DFT results

DFT-PBEsol run on hcp Re, external pressure of 6 GPa finished: calculated band gap = 0.00 eV; vs experimental value: Re (P63/mmc) at ambient pressure: band gap 0 eV (a metal, no gap)
mBJ run on wurtzite BeO finished: calculated band gap = 9.61 eV; vs experimental value: band gap 10.6 eV
HSE06@PBE run on 1T-SnS₂, external pressure of 1.5 GPa finished: calculated band gap = 1.83 eV; vs experimental value: SnS2 (P-3m1) at ambient pressure: band gap 2.28 eV (single crystal, 300 K, indirect, XPS and IPES)
PBE0@PBE run on SrMg2As2 [P-3m1] finished: calculated band gap = 2.59 eV
DFT-r2SCAN run on hafnium molybdenum carbide (HfMoC) [R3m, no. 160] finished: calculated band gap = 0.00 eV
DFT (LDA) run on hafnium selenide (HfSe₂) [P2₁/c, no. 14] finished: calculated band gap = 0.35 eV; vs experimental value: HfSe2 (CdI2-type layered hexagonal, P-3m1): band gap 1.22 eV (single crystal, 300 K, optical absorption)
DFT-PBEsol run on ordered Ga₀.₅Al₀.₅N [P3m1, no. 156] finished: calculated band gap = 2.81 eV
HSE03 run on ordered CdS₀.₅Se₀.₅ [P3m1, no. 156] finished: calculated band gap = 1.57 eV
DFT-HSE06 run on Al₃NP₂ [P3m1, no. 156], (112̄0) plane strained biaxially by +0.8% finished: calculated band gap = 0.79 eV
DFT-PBEsol run on AlB2-type ZrB₂ [P6/mmm, no. 191], uniaxial strain ∥ [112̄0]: +0.8% finished: calculated band gap = 0.00 eV
AM05 run on ordered Ga₀.₅Sc₀.₅N [R3̄m, no. 166] finished: calculated band gap = 0.77 eV
DFT-PBE run on delafossite CuInO₂, external pressure of 3 GPa finished: calculated band gap = 0.32 eV
DFT-PBEsol run on intermetallic AgCuSn [R3m, no. 160] finished: calculated band gap = 0.00 eV
HSE06@PBE run on stishovite (SiO₂) [P4₂/mnm, no. 136] finished: calculated band gap = 7.54 eV; vs experimental value: optical gap 8.75 eV (single crystal, 290 K, optical absorption threshold)
GLLB-SC run on ordered Ga₀.₇₅Al₀.₂₅Sb [P4̄3m, no. 215] finished: calculated band gap = 0.72 eV
DFT-HSE06 run on sulvanite-type Cu₃VSe₄ finished: calculated band gap = 1.79 eV
DFT-HSE06 run on zinc-blende AlAs [F-43m] finished: calculated band gap = 2.13 eV; vs experimental value: band gap 2.16 eV
HSE06@PBE run on tetragonal CsAuCl₃ perovskite [I4/mmm, no. 139] finished: calculated band gap = 1.09 eV
DFT-HSE06 run on aluminum nitride (AlN), (0001) plane strained biaxially by +1.2% finished: calculated band gap = 5.23 eV; vs experimental value: unstrained AlN (adamantine, P63mc): band gap 6.2 eV (300 K)
SCAN run on niobium antimonide (Nb₃Sb) [Pm3̄n, no. 223] finished: calculated band gap = 0.00 eV; vs experimental value: band gap 0 eV (A15, a metal, no gap)
DFT-PBEsol run on niobium germanide (NbGe₃) [I4/mmm, no. 139] finished: calculated band gap = 0.00 eV
HSE06@PBE run on CaCN₂ [R3̄m, no. 166], uniaxial strain ∥ [0001]: +1.5% finished: calculated band gap = 4.93 eV
DFT-PBE run on w-BN [P63mc], at 7.5 GPa finished: calculated band gap = 5.15 eV; vs experimental value: BN (phase not stated) at ambient pressure: band gap 6.0 eV (indirect)
GW (G₀W₀@PBE) run on rock-salt MgS [Fm-3m] finished: calculated band gap = 4.16 eV